Computed values

MgZnO2 (P3m1), -0.8% uniaxial strain along [11-20] by rigid-ion Morse (force field) -> volume 11.8 Å³ per atom
BeHg2Mg2Te5 (R3m) by DFT (PBE) -> formation energy per atom -0.41 eV per atom
Ga4C3 (R-3m) by DFT (PBE) -> formation energy per atom 0.50 eV per atom
ordered Sc0.25Al0.75BN2 (Pm) by HSEsol -> theoretical min. direct gap 3.625 eV
zirconium mononitride (P6_3/mmc), -1% axial strain in the [0001] direction by DFT (PBEsol) (remark: without LO-TO splitting) -> highest Γ-point phonon frequency 659 1/cm
Co2NiCu (I4/mmm) by TPSS (remark: doubtful: it includes the strain energy of another functional's geometry) -> formation energy per atom 0.10 eV per atom
SmMn2Si2 (I4/mmm), (001) in-plane biaxial strain of -1% by DFT (r2SCAN) -> density of states N(E) averaged over approximately E_F ± 0.2 eV 1.304 states/eV per atom, spin polarization ratio near the Fermi energy 40.24 %, largest single-site spin moment (m_max) 5.354 Bohr magnetons
TiSiC2 (P3m1) by PET-OMat-S (machine-learned potential) -> lowest optical phonon frequency at Γ (imaginary shown as negative) 103.4 1/cm
TaNbO4 (P21/c), +3% uniaxial strain along [100] by DFT (PBE) -> density of states N(E) averaged over approximately E_F ± 0.4 eV 0.431 states/eV per atom
alpha-cesium lead tribromide by DFT (r2SCAN) -> directional harmonic mean hole mass ⟨1/m_h*⟩⁻¹ 0.175 m_e, arithmetic mean of the Voigt and Reuss shear moduli 9.26 GPa, modulus of elasticity (Hill average) 24.24 GPa, second-order elastic constant C11 49.70 GPa, second-order elastic constant C12 6.89 GPa [measured: CsPbBr3 (Pnma): hole mass = 0.26 m_e (angle-resolved photoelectron spectroscopy), Young's modulus = 15.8 GPa]
zirconium orthogermanate (Pmn2_1) by rigid-ion Morse (force field) -> arithmetic mean of the Voigt and Reuss shear moduli 120.7 GPa, modulus of elasticity (Hill average) 315.2 GPa
ordered HfSn0.5Si0.5O4 (I-4m2), (110) in-plane biaxial strain of -1.5% by DFT (r2SCAN) -> m_e* 0.59 m_e
KZn4BiO3 (P-6m2) by DFT (PBE) -> volumetric mass density 5.301 g/cc, average nearest-neighbor distance 2.169 Å, unit-cell parameter a 6.547 Å, length of lattice vector c 4.705 Å, average Bi-site bond length (6 nearest neighbors) 2.912 Å
B4 magnesia, (0001) in-plane biaxial strain of +0.75% by GW (G0W0 from PBE) -> theoretical min. direct gap 5.458 eV [measured: unstrained MgO (Fm-3m): band gap = 7.8 eV]
Li2GaAlO4 (C2221) by SevenNet-0+D3(BJ) (machine-learned potential) -> arithmetic mean of the Voigt and Reuss shear moduli 39.32 GPa, modulus of elasticity (Hill average) 103.2 GPa
arsenic(III) selenide, freestanding sheet, uniaxial strain ε_xx = -1.6%, x ∥ shortest lattice vector by DFT (PBE) -> CBM depth below vacuum 3.40 eV
HfSiS (P4/nmm), (001) in-plane biaxial strain of +2% by MACE-MPA-0 (machine-learned potential) (remark: without LO-TO splitting) -> highest Γ-point phonon frequency 301 1/cm
FeNiCdPb (P4mm) by WC -> density of states N(E) averaged over approximately E_F ± 0.2 eV 0.854 states/eV per atom, average Fermi velocity 2.820 10⁵ m/s, spin polarization ratio near the Fermi energy -57.73 %, largest single-site spin moment (m_max) 2.600 Bohr magnetons
TaW2MoN4 (Amm2) by MS2 -> density of states N(E) averaged over approximately E_F ± 0.2 eV 0.426 states/eV per atom
cubic trihafnium tetranitride, (111) in-plane biaxial strain of +2% by RPBE -> directional harmonic mean hole mass ⟨1/m_h*⟩⁻¹ 0.523 m_e
cupric sulfide (Cccm) by DFT (PBEsol) -> formation energy per atom -0.16 eV per atom [measured: CuS (covellite, P63/mmc): formation enthalpy = -53.1 kJ/mol (298.15 K)]
α-cristobalite silicon dioxide by non-SCC DFTB (tight binding) -> volume 13.5 Å³ per atom [measured: volume = 14.40 Å³/atom (338 K, diffraction)]
orthorhombic lead monoxide, Pca2₁ before geometry optimization by rev-vdW-DF2 -> formation energy per atom -1.24 eV per atom [measured: formation enthalpy = -217 kJ/mol, or -1.12 eV/atom (β, orthorhombic)]
ordered Ni2Sn0.5Ge0.5O4 (F-43m) by PBE+U -> formation energy per atom -1.62 eV per atom
Ti2MoVSi4 (Pmmm) by revTPSS -> density of states N(E) averaged over approximately E_F ± 0.2 eV 0.625 states/eV per atom
SiTi (I-4m2) by DFT (PBE) -> theoretical VBM–CBM gap 0.00 eV [measured: SiTi (Pnma): band gap = 0 eV (metallic, no gap)]
Cr5Ga11Al2 (Amm2) by DFT (PBE) -> unit-cell parameter a 3.761 Å, unit cell dimension b 3.763 Å, length of lattice vector c 37.66 Å
In2AlSb2As (P3m1), +2.4% biaxial (0001) strain at constant perpendicular cell length by DFT (PBEsol) -> lowest optical phonon frequency at Γ (imaginary shown as negative) 33.90 1/cm
V3S4Se2 (P-3m1) by DFT (LDA) -> net magnetization 0.13 Bohr magnetons per atom
ErAgOS (I-4m2) by SevenNet-l3i5 (machine-learned potential) -> volume 17.9 Å³ per atom
SnCSi2O8 (Pmmm) by MACE-MPA-0 (machine-learned potential) (remark: without LO-TO splitting) -> highest Γ-point phonon frequency 912 1/cm
CoPdSi2 (P2_1), (100) in-plane biaxial strain of +1% by DFT (PBE) -> volume 12.7 Å³ per atom